Formula	Symmetry	experimental value	Theory	Result
cubic Laves phase Ir₂Gd	-	a = 7.55 Å (C15 Cu2Mg type)	HSE06	cell parameter a 7.549 angstrom
rock-salt SrO	Fm-3m	a = 5.16 Å (powder, X-ray diffraction)	B3LYP	cell parameter a 5.203 angstrom
orthorhombic InBiBa₂Se₅	Cmc2₁, No. 36	a = 4.328, b = 19.117, c = 13.181 Å (293 K, diffraction, on the paper's own axes)	r2SCAN+rVV10	cell parameter a 4.325 angstrom; cell length b 19.093 angstrom; c 13.230 angstrom
NiAs-type SnPt	-	a = 4.111, c = 5.446 Å (niggliite)	HSE06	cell parameter a 4.125 angstrom; c 5.470 angstrom
β-SeCl₄	-	-	r2SCAN	cell parameter a 16.803 angstrom; cell length b 10.146 angstrom; c 15.145 angstrom; lattice angle β 116.71 deg
marcasite-type FeSe₂	-	a = 4.789, b = 5.777, c = 3.579 Å (148 K, diffraction, on the paper's own axes)	BEEF-vdW	cell parameter a 4.843 angstrom; cell length b 5.827 angstrom; c 3.622 angstrom
Mn5Si3O12	Ia-3d	a = 11.85 Å (diffraction)	vdW-DF-cx	cell parameter a 11.786 angstrom
phenacite (Be₂SiO₄)	-	a = 12.45, c = 8.23 Å (phenakite)	PBEsol	cell parameter a 12.504 angstrom; c 8.260 angstrom
monoclinic In₃CuK₂Se₆	C2/c, No. 15	-	MS2	cell parameter a 11.536 angstrom; cell length b 11.548 angstrom; c 21.408 angstrom; lattice angle β 97.90 deg
NaCl-type AgF	-	a = 4.92 Å (rocksalt, 298 K)	PBE	cell parameter a 5.024 angstrom
T′-CuNd₂O₄	-	a = 3.942, c = 12.165 Å (tetragonal, ceramic, 298 K, powder X-ray diffraction)	PBE	cell parameter a 3.977 angstrom; c 12.378 angstrom
orthorhombic NiYSi₃	Cmmm, No. 65	a = 3.93, b = 21.021, c = 3.96 Å (single crystal, single-crystal X-ray diffraction, on the paper's own axes)	vdW-DF3-opt2	cell parameter a 3.926 angstrom; cell length b 20.947 angstrom; c 3.943 angstrom